Computed values

hexagonal K2CO3, uniaxially strained by -3% along [0001]
functional: SevenNet-0+D3(BJ) (machine-learned potential)
mean atomic volume: 16.2 Å³ per atom
experimental value: unstrained K2CO3 (P21/c): volume 15.66 Å³/atom (diffraction)

GeSi5 (P2/m), at a pressure of 3 GPa
functional: GFN1-xTB (tight binding)
hole effective mass (harmonic mean over directions): 0.275 m_0

HfMo2N3 (P-6m2)
functional: DFT-LDA
remark: doubtful: it includes the strain energy of another functional's geometry
ΔE relative to the P-3m1 configuration: 16.68 meV per atom

wurtzite BP (P6_3mc)
functional: DFT (PBEsol)
remark: without LO-TO splitting
highest-frequency Γ mode without LO–TO splitting: 807 cm-1
experimental value: BP (zinc blende, F-43m): highest zone-centre phonon 794 cm⁻¹ (300 K, Raman scattering)

CdHg3Br8 (P-42m), +1% biaxial strain in the (001) plane
functional: PBE0@PBE
calculated electronic band gap: 3.32 eV

delafossite CuRhO2 (R-3m), +3.6% biaxial strain in the (0001) plane
functional: DFT (PBEsol)
calculated electronic band gap: 0.51 eV
experimental value: unstrained CuRhO2 (3-layer polytype, R-3m): band gap 1.9 eV (powder, absorption edge in diffuse reflectance)

InYSc2N4 (Pmm2)
functional: AM05
calculated electronic band gap: 0.89 eV

YInAlGaO6 (R3)
functional: r2SCAN meta-GGA
cell parameter a: 5.274 angstrom
unit-cell parameter c: 13.28 angstrom
volumetric mass density: 6.175 g/cm^3
mean nearest-neighbour (NN) spacing: 1.965 angstrom
shortest In–neighbor distance in the first coordination shell: 2.135 angstrom
first-shell In bond distance (max.): 2.283 angstrom

Ba2MnAlO5 (Imma)
functional: r2SCAN meta-GGA
highest spin magnetic moment among all atomic sites: 3.850 μB

ordered Sn0.25Si0.75C (P-43m), uniaxially strained by -3.6% along [111]
functional: DFT (PBEsol)
strain energy per atom: 20.84 meV per atom
uniaxial stress (+ tensile, − compressive): -16.00 GPa

δ-Ni2Al3
functional: LDA (VWN)
electronic density of states near the Fermi level (within about 0.2 eV): 0.274 states/eV per atom

Ru2PtNi (P2/m), at a pressure of 5 GPa
functional: r2SCAN meta-GGA
electronic density of states near the Fermi level (within about 0.2 eV): 1.371 states/eV per atom
Fermi-surface average of vF: 3.287 10⁵ m/s

KMoS2 (P-1)
functional: DFT (PBE)
remark: doubtful
hole effective mass (harmonic mean over directions): 2.414 m_0

ordered VS0.25Se1.75 (P3m1)
functional: DFT-LDA
magnetic moment: 0.07 μB per atom

AgH (P6_3mc)
functional: DFT-LDA
C33: 164.8 GPa
C44: 26.90 GPa
VRH Poisson's ratio: 0.386
longitudinal sound velocity vl (polycrystalline): 4.185 km/s
polycrystalline transverse sound velocity: 1.803 km/s
Debye temperature from elastic constants: 277.4 K

Ba3O2Se (I4/mmm)
functional: DFT (PBEsol)
volumetric mass density: 5.351 g/cm^3
mean nearest-neighbour (NN) spacing: 2.713 angstrom
cell parameter a: 4.293 angstrom
unit-cell parameter c: 17.61 angstrom
average Se-site bond length (6 nearest neighbors): 3.081 angstrom

wurtzite InAs, +1% biaxial strain parallel to (0001)
functional: GFN1-xTB (tight binding)
remark: without LO-TO splitting
highest-frequency Γ mode without LO–TO splitting: 229 cm-1
experimental value: InAs (P63mc): highest zone-centre phonon 217.2 cm⁻¹ (nanostructure, 78 K, Raman scattering)

PtNiTe2 (P-3m1), uniaxially strained by -0.75% along [1-100]
functional: DFT (PBE)
mean atomic volume: 20.3 Å³ per atom

CdGeS2 (I4/mcm), uniaxially strained by +1.5% along [001]
functional: PBE+D3(BJ)
mean transverse normal strain: -0.400 %

In2B2N3As (Cm)
functional: DFT (PBE)
average As-site bond length (3 nearest neighbors): 2.150 angstrom

L21 Rh2CuSn, +2.4% biaxial strain parallel to (001)
functional: MACE-MPA-0 (machine-learned potential)
mean atomic volume: 15.3 Å³ per atom
experimental value: unstrained Rh2CuSn (Fm-3m): volume 14.51 Å³/atom (diffraction)

ordered CdSe0.5Te0.5 (Pmc2_1)
functional: DFT (PBEsol)
cell parameter a: 4.458 angstrom
cell length b: 7.681 angstrom
unit-cell parameter c: 7.276 angstrom
volumetric mass density: 5.750 g/cm^3
mean nearest-neighbour (NN) spacing: 2.685 angstrom
shortest interatomic distance involving Cd: 2.642 angstrom

ordered Ge0.25Sn0.75O2 (Pmmm)
functional: HSE06 hybrid DFT
calculated electronic band gap: 2.51 eV

hcp Co, +0.8% biaxial strain parallel to (0001)
functional: PET-OMat-S (machine-learned potential)
strain energy per atom: 1.540 meV per atom
average of the two in-plane principal stresses (tension taken as positive): 2.834 GPa

VReS4, freestanding sheet, lattice fixed to that of MoReS4
functional: r2SCAN meta-GGA
electron affinity: 4.89 eV

ScGe2SbS5 (P3m1)
functional: DFT-LDA
calculated minimum direct energy gap: 0.725 eV

WZ InP
functional: GFN1-xTB (tight binding)
B0: 68 GPa
experimental value: InP (F-43m): bulk modulus 72.47 GPa

ordered TiSi0.25Ge0.75 (Cm)
functional: MACE-MPA-0 (machine-learned potential)
arithmetic mean of the Voigt and Reuss shear moduli: 46.51 GPa
isotropic Young's modulus in the Voigt–Reuss–Hill (VRH) scheme: 121.7 GPa

La3Y3TaNbO14 (P1), -0.8% biaxial strain parallel to (001)
functional: DFT (PBEsol)
mean atomic volume: 13.6 Å³ per atom

V2S5 (Cmmm)
functional: DFT (PBE)
mean atomic volume: 22.0 Å³ per atom

WPBr (P-6m2)
functional: vdW-DF
remark: doubtful: it includes the strain energy of another functional's geometry
heat of formation: 0.12 eV/atom

InAl4N5 (R-3m), -2.25% biaxial strain in the (0001) plane
functional: DFT (PBE)
calculated minimum direct energy gap: 3.228 eV
experimental value: Al0.8In0.2N (alloy, P63mc): band gap 4.24 eV (film, along c, 300 K, spectroscopic ellipsometry)